1. monoclinic calcium tungsten oxide (P2/c): DFT (r2SCAN) volume per atom 13 Å^3/atom [measured: CaWO4 (I41/a): volume 13.03 Å³/atom (diffraction)]
2. monoclinic Y$_{8}$Bi$_{2}$Te$_{3}$S$_{3}$ (C2/m): DFT-PBEsol volume per atom 26 Å^3/atom
3. monoclinic Ag$_{4}$SiGeTe$_{6}$ (Cm): DFT (r2SCAN) volume per atom 31 Å^3/atom
4. Zr4TiAl3 (Fmmm): MACE-MPA-0 (machine-learned potential) volume per atom 20 Å^3/atom
5. Sc2PtNiZn4 (Amm2): PET-OMat-S (machine-learned potential) volume per atom 17 Å^3/atom
6. rhombohedral In$_{4}$BiSb$_{3}$S$_{8}$ (R$\bar{3}$m): MACE-MPA-0 (machine-learned potential) volume per atom 26 Å^3/atom
7. triclinic SrAs$_{2}$Se$_{4}$ (P1): DFT (r2SCAN) volume per atom 30 Å^3/atom
8. cubic nickel (Fm$\bar{3}$m): MACE-MPA-0 (machine-learned potential) volume per atom 11 Å^3/atom [measured: volume 10.94 Å³/atom (293 K, diffraction)]
9. triclinic TaV$_{5}$Nb (P$\bar{1}$): hybrid DFT (HSE06) volume per atom 15 Å^3/atom
10. tetragonal NbAlCo$_{2}$ (I$\bar{4}$m2): DFT-PBEsol volume per atom 13 Å^3/atom
11. Ti6AlSn (P-3m1): DFT-PBEsol volume per atom 17 Å^3/atom
12. orthorhombic ZrRh$_{8}$Sb$_{2}$ (Immm): DFT-PBEsol volume per atom 16 Å^3/atom
13. triclinic Re$_{2}$SSe$_{3}$ (P$\bar{1}$): PET-MAD-S 1.6+D3(BJ) (machine-learned potential) volume per atom 20 Å^3/atom
14. tetragonal Mg$_{2}$Zn$_{3}$S$_{4}$Se (I$\bar{4}$m2): DFT-PBEsol volume per atom 21 Å^3/atom
15. CsRb2Ag3AsP (R3m): rSCAN volume per atom 30 Å^3/atom
16. orthorhombic Ce$_{2}$GdMn$_{6}$Si$_{6}$ (Fmmm): SevenNet-0 (machine-learned potential) volume per atom 16 Å^3/atom